Computed values

r2SCAN+SOC run on Ta3W2C5 in Immm, (010) surface, 8.8 Å film finished: mean density of states in a window of roughly ±0.2 eV centred on EF = 0.343 states/eV per atom
r2SCAN run on TlPbI3 in Cmcm finished: cell parameter a = 4.663 angstrom, length of lattice vector b = 15.29 angstrom, c-axis length = 11.89 angstrom; vs experiment: a = 4.622, b = 14.871, c = 11.814 Å (295 K, powder X-ray diffraction, on the paper's own axes)
LDA run on Ta3Al2C in P4132, Ga_Al, 1 in 8 finished: substitution energy = 0.04 eV
r2SCAN run on Y4Se3S in Pm-3m, v_Se⁰, 32-atom cell finished: mean density of states in a window of roughly ±0.4 eV centred on EF = 0.512 states/eV per atom
HSEsol run on Mg3SeTe2 in Cc finished: calculated lowest direct band-gap energy E_dir = 3.020 eV
r2SCANh run on Ba2UMnO6 in Fm-3m finished: magnetization M = 0.50 Bohr magnetons per atom
r2SCAN run on Y3LuS4Te2 in C2 finished: ΔEf = -2.16 eV/atom
PBEsol run on tetragonal AgInSe2 finished: calculated gap between the highest occupied and lowest unoccupied levels = 0.018 eV
SCAN+rVV10 run on Ta2NbVN4 in P-6m2, O_N (next to 3 Ta and 3 V), 1 in 16 (remark: doubtful: it includes the strain energy of another functional's geometry) finished: substitution energy = -1.14 eV
PBEsol run on LaNiGe in P4/nmm finished: mean density of states in a window of roughly ±0.2 eV centred on EF = 0.855 states/eV per atom
MS-B86bl run on Au4Zn3In in P4/mmm, v_Zn⁰ (site 2 of 3), 32-atom cell finished: mean density of states in a window of roughly ±0.4 eV centred on EF = 0.272 states/eV per atom
HSE06 run on Ni3Al2AgCu9 in Cm finished: mean density of states in a window of roughly ±0.4 eV centred on EF = 0.323 states/eV per atom
HSE06 run on MgAg2Zn in Fm-3m, (110) surface, 4.5 Å film finished: WF = 3.90 eV
HSE06 run on Pb3O4 in Pbam, Sc_Pb (site 2 of 2), 1 in 12 finished: calculated maximum gap around the Fermi energy = 1.423 eV, calculated gap between the highest occupied and lowest unoccupied levels = 0.000 eV; vs experiment: undoped Pb3O4 (red lead, P42/mbc): band gap 2.14 eV
r2SCAN run on TiVMo2O6 in R3, Nb_Ti, 1 in 4 (remark: doubtful: the cells may differ in a second way, such as a distortion that only some of them made, so their differences needn't come from the stated change) finished: substitution energy = 1.16 eV
HSEsol run on PtNi8 in I4/mmm, (100) surface, 11.2 Å film (remark: doubtful: the cells may be in different spin or electronic states, so their differences needn't come from the stated change) finished: magnetization M = 0.85 Bohr magnetons per atom
HISS run on La4YSn3 in I4/mcm, (101) surface, 13.9 Å film finished: mean density of states in a window of roughly ±0.2 eV centred on EF = 0.811 states/eV per atom
r2SCAN run on monoclinic HfO2 finished: volume per atom = 11.5 Å³ per atom; vs experiment: volume 11.53 Å³/atom (diffraction)
PBEsol run on Ti6RuFe, (100) film, about 11 Å thick ({110} on the underlying tetragonal axes), with Co for the outermost Fe finished: WF = 4.18 eV
r2SCAN+SOC run on GeSi6C6Sn in Cm, v_C⁰ (site 4 of 6), 28-atom cell finished: mean density of states in a window of roughly ±0.4 eV centred on EF = 0.104 states/eV per atom
HISS run on RbTlI2 in R3m, (11-20) surface, 14.7 Å film finished: electron affinity χ = 2.00 eV
HISS run on In3Al2P4As in Imm2, (010) surface, 6.1 Å film finished: calculated band gap = 1.02 eV
vdW-DF2 run on Zn3S2Se in Cmc21, (110) surface, 7.6 Å film finished: calculated lowest direct band-gap energy E_dir = 2.232 eV
rVV10 run on MoVSe4 in Pmma, Cl_Se (next to 1 Mo and 2 V), 1 in 16 finished: substitution energy = -0.99 eV
mBEEF run on CdGeTeO6 in P312, (11-20) surface, 5.1 Å film (remark: doubtful: it includes the strain energy of another functional's geometry) finished: surface energy = 1.20 J/m^2
r2SCAN run on Mn3Si in Fm-3m finished: cell parameter a = 5.572 angstrom; vs experiment: a = 5.72 Å (cubic AlFe3-type, powder, 300 K, X-ray diffraction)
PET-OMAD-S (machine-learned potential) run on TiTaSn in I4/mmm (remark: without LO-TO splitting) finished: highest phonon wavenumber at q = 0 (without LO–TO splitting) = 259 cm-1
r2SCAN run on Na2MoO4 in Fddd, vanadium-on-Mo substitution, 1 in 4 finished: total spin magnetic moment of the cell = 1 μB, largest on-site spin moment = 0.241 μB
r2SCAN run on La2Ti2SiO9 in C2/m, Sn substituting for Ti (site 1 of 2), 1 in 4 finished: substitution energy = 5.17 eV
EAM (force field) run on CoNi4Al3 in Cmmm (remark: doubtful: it relaxed to a cell whose proportions differ from the given one's by over 8%) finished: shear modulus (VRH average) = 68.93 GPa, Hill Young's modulus EH = 184.1 GPa, highest zone-center phonon frequency of the computed cell = 397.9 cm-1, mixing energy relative to Co5Al3 and Ni5Al3 in the Cmmm structure = -20.58 meV atom⁻¹, νH = 0.335, polycrystalline P-wave velocity = 6.441 km s⁻¹
LDA run on wurtzite MgTe, Rh_Mg, 1 in 18 finished: calculated gap between the highest occupied and lowest unoccupied levels = 0.290 eV
LDA run on BaNiSnGe2 in I4mm finished: mean density of states in a window of roughly ±0.2 eV centred on EF = 0.400 states/eV per atom